Calculated properties

compound & symmetry & system & expt. & method & remark & result \\
\hline
K2ZnO2 & Immm & - & - & PBEsol & - & volume 17 Å³ per atom \\
Li2PdI6 & I4/mmm & - & - & vdW-DF-C09 & - & volume 34 Å³ per atom \\
Y2Ga3AlN6 & Cm & - & - & AM05 & - & mean electron effective mass 0.29 electron masses \\
TiWTaC3 & P3m1 & - & - & PBE & doubtful: it includes the strain energy of another functional's geometry & formation energy -0.5 eV per atom \\
NbSn3S8 & R-3m & - & - & MACE-MPA-0 (machine-learned potential) & - & volume 24 Å³ per atom \\
GeTiO3 & Pm-3m & - & - & PBEsol & doubtful & mean electron effective mass 0.27 electron masses \\
TiNbSi4 & F222 & under biaxial strain of +1% in the (100) plane & - & MACE-MPA-0 (machine-learned potential) & - & volume 15 Å³ per atom \\
ferrite (Fe) & - & - & bulk modulus 173 GPa (bcc) & r2SCAN+rVV10 & - & bulk modulus 179 GPa \\
WMoO4 & Cm & at a pressure of 3 GPa & - & r2SCAN & - & hole mass (harmonic mean over directions) 0.441 m_e \\
Ba3Mg2Bi3 & P-4m2 & in the unit cell of Ba3La2Bi3 & - & MS2 & - & calculated band gap 0.0 eV \\
Zr2Ag & I4/mmm & - & - & MACE-MPA-0 (machine-learned potential) & - & formation energy -0.1 eV per atom \\
WTa3Se2Te6 & P3m1 & - & - & rev-vdW-DF2 & - & formation energy -0.4 eV per atom \\
NbWO4 & P21/c & - & - & PW91 & - & calculated band gap 0.0 eV \\
W4S3Se5 & P3m1 & P3m1 atomic arrangement with 10% mixed pairs & - & PBE+D3(BJ) & - & density 8.974 g/cm³; mean distance to the nearest neighbour 2.483 Å; lattice constant a 3.231 Å; lattice constant c 25.10 Å \\
L12 Ni3Mn & Pm-3m & - & - & LDA & doubtful & mean Fermi velocity 1.958 10⁵ m/s \\
Cd4SSeTe2 & Pm & under biaxial strain of +1.5% in the (001) plane & - & PET-OMat-S (machine-learned potential) & - & energy relative to the unstrained cell 2.770 meV/atom; mean in-plane stress, positive in tension 0.917 GPa \\
ScAgF4 & R-3m & - & - & SevenNet-0 (machine-learned potential) & - & lowest optical phonon at the zone centre (negative if imaginary) 69.97 cm⁻¹ \\
TiV & Pmmn & on the lattice of TiTa & - & PBEsol & - & density of states within about 0.2 eV of the Fermi level 1.607 states/eV per atom \\
SnPb4SSe4 & C2/m & - & - & PBEsol & - & volume 27 Å³ per atom \\
Ni3Fe & Pmmn & +1.5% shear strain between [100] and [001] & unstrained Ni3Fe (Pm-3m): saturation moment per atom 1.183 μB (magnetic induction) & PBE & - & net magnetic moment 1.2 μB per atom \\
Sr3RhFeO6 & R-3c & - & - & r2SCAN & - & net magnetic moment 0.5 μB per atom \\
Al2PSb & R3m & - & - & PET-MAD-S 1.6 (machine-learned potential) & - & lowest optical phonon at the zone centre (negative if imaginary) 74.86 cm⁻¹ \\
HFeSe2 & Cmcm & - & - & PBEsol & - & net magnetic moment 0.1 μB per atom \\
Hf2CoRu3Si4 & C222 & - & - & PET-OMat-S (machine-learned potential) & - & volume 15 Å³ per atom \\